compound	space group	case	method	remark	result	experiment
B2CTe	-	ultrathin sheet, two monolayers stacked with a 180° twist, boron above boron	LDA	doubtful	E_vac − EF 3.45 eV	-
AlGaSbAs	Cm	(2,2) superlattice	GGA-PBEsol	-	mean As–neighbor distance (4 nearest neighbors) 2.483 Å; mean Sb–neighbor distance (4 nearest neighbors) 2.639 Å	-
Pd2SiGe	Pmc21	1 + 1 superlattice	rSCAN	-	density of electronic states g(E) within roughly 0.4 eV on either side of the Fermi level 0.253 states/eV per atom	-
SnHfSrBaO6	F-43m	(1,1) superlattice	r²SCAN	-	crystallographic density Dx 7.353 g/cm³; ⟨dNN⟩ 2.229 Å; unit-cell parameter a 8.235 Å; mean Hf–neighbor distance (6 nearest neighbors) 2.060 Å; mean Sn–neighbor distance (6 nearest neighbors) 2.058 Å	-
Mg3Sb2P4	P-43m	-	GGA-PBEsol	-	density of electronic states g(E) within roughly 0.4 eV on either side of the Fermi level 0.251 states/eV per atom	-
WSSe	-	ultrathin sheet	r²SCAN	doubtful	conduction band minimum below the vacuum level 3.99 eV	-
In2SeS	-	ultrathin sheet, parallel bilayer, S-on-Se stacking	PBEsol+D3(BJ)	-	interlayer binding energy Eb of the two sheets 0.307 J m-2	-
tantalum monocarbide	P63mc	-	GGA-PBEsol	-	formation enthalpy -0.03 eV/atom	TaC (Fm-3m): formation enthalpy = -144.1 kJ/mol, or -0.7467 eV/atom (compiled thermochemical value)
ZnHgSeS	P3m1	-	r²SCAN	-	formation enthalpy -0.55 eV/atom	-
NiMnFe2B4	Pm	(1,1) superlattice	optB88-vdW	-	density of electronic states g(E) within roughly 0.4 eV on either side of the Fermi level 0.575 states/eV per atom; spin polarization around the Fermi energy -37.90 %; largest local magnetic moment (spin contribution) 1.478 μB	-
W4GeSi7	Imm2	-	GGA-PBE	-	density of electronic states g(E) within roughly 0.4 eV on either side of the Fermi level 0.140 states/eV per atom	-
NiCoSi4	P4/nmm	(2,2) superlattice	LDA	-	volume 12.5 Å³/atom	-
LuLaGeI2	-	ultrathin sheet, 180°-twisted bilayer, I-on-Ge stacking	PBE+D3(BJ)	doubtful: the gap is so narrow that the bands may be crossed or inverted	computed band gap Eg 0.05 eV	-
InGaSeS	Pm	1 + 1 superlattice	GGA-PBE	-	conduction-band effective mass 0.31 m₀	-
Al3AsSb2	P3m1	-	PBE+D3	-	conduction-band effective mass 0.10 m₀	-
Mo2NbTaAs4	Pm	(1,1) superlattice	GGA-PBEsol	-	density of electronic states g(E) within roughly 0.4 eV on either side of the Fermi level 0.560 states/eV per atom	-